Computed values

According to LDA, zinc blende indium(III) phosphide (remark: without LO-TO splitting) has an ω_max(Γ) of 303 cm⁻¹. Experiment gives it a highest zone-centre phonon of 304 cm⁻¹ (at room temperature, by Raman scattering, on a single crystal).
At the GGA-PBEsol level, WC-type molybdenum monocarbide shows an average volume per atom of 10 Å³/atom.
At the r²SCAN level, AgAl3 in P6_3/mmc shows a ρ of 4.368 g/cm3, an avg. NN distance r_NN of 2.641 angstrom, a unit-cell parameter a of 4.504 angstrom, a unit cell dimension c of 8.171 angstrom and an average distance from the Ag site to its 11 nearest neighbors of 2.809 angstrom.
According to GGA-PBEsol, anatase titania in I4_1/amd (at 2.5 GPa) has an effective mass of electrons of 0.55 m0. In the lab, TiO2 (anatase, I41/amd) at ambient pressure shows an electron mass of 1 m_e (approximate).
At the r²SCAN level, WGeV in I4mm shows a bulk modulus B_0 of 221 GPa.
According to r2SCAN+D3(BJ), SrGe2 in P-3m1 has a formation energy per atom of -0.6 eV atom⁻¹.
According to GGA-PBE, zinc blende ZnS ((001) biaxial strain, ε = -1%) has an E(ε) − E(0) of 1.145 meV/atom and a mean in-plane stress (negative in compression) of -0.897 GPa.
According to LDA, BN (boron nitride) in F-43m ((111) biaxial strain, ε = +2%) has an effective mass of electrons of 0.39 m0.
At the GGA-PBEsol level, AlBP2 in P3m1 (+1% biaxial strain in the (11-20) plane) shows a calculated smallest valence-to-conduction band gap at the same k-point of 1.141 eV.
At the GGA-PBEsol level, Ta2VCN2 in P3m1 shows a ρλ figure of merit for basal-plane transport of 8.897 10⁻¹⁶ Ω m², a Poisson's ratio ν_H in the Hill approximation of 0.233, a polycrystalline longitudinal sound velocity of 7.081 km/s, a S-wave velocity of the polycrystalline material of 4.178 km/s and a Θ_D (elastic) of 636.8 K.
At the GGA-PBEsol level, Ti2RuMo in P4/mmm shows a bulk modulus B_0 of 209 GPa.
According to r²SCAN, ScTaO4 (scandium orthotantalate) in I-4m2 has a hole effective mass (harmonic mean over directions) of 1.804 m0.